Simulation summary

At the r²SCAN level, Y3Rh2Ge4 (C2/m, monoclinic) shows a volume of 20 Å³ per atom.
At the r²SCAN level, FePd14Au (Amm2, orthorhombic) shows a volume of 15 Å³ per atom.
According to r²SCAN, CrAu5 (Cmmm, orthorhombic) has a volume of 17 Å³ per atom.
According to r²SCAN, NbCrSi4 (C2/m, monoclinic) has a volume of 13 Å³ per atom.
At the r2SCAN+rVV10 level, C16H16O5S (P-1) shows a volume of 9 Å³ per atom.
At the r²SCAN level, Y2MoSiO8 (I-4, tetragonal) shows a volume of 12 Å³ per atom.
At the r²SCAN level, CaY2Ge4O12 (Cmme, orthorhombic) shows a volume of 13 Å³ per atom.
According to r2SCAN+rVV10, C8H10K2N2Zn (C2/c, monoclinic) has a volume of 13 Å³ per atom. As measured, it has a volume of 14.08 Å³/atom (170 K, diffraction).